Simulation summary

## YNI (C2/m, no. 12)
r2SCAN+rVV10 results
density: 5.42 g/cm^3
formation energy ΔEcp relative to the most competing phases: 167 meV per atom
cohesive energy: 5.00 eV per atom

## BaFeNS (Cmcm)
r2SCAN+rVV10 results
density: 5.12 g/cm^3
formation energy ΔEcp relative to the most competing phases: 80 meV per atom
cohesive energy: 4.99 eV per atom

## Sr5P4 (Cmce)
HSE06 results
computed minimum direct band gap: 1.88 eV

## monazite-(Nd) (NdPO4)
r2SCAN results
compression modulus: 126 GPa
experimental value: bulk modulus 127 GPa (polycrystal)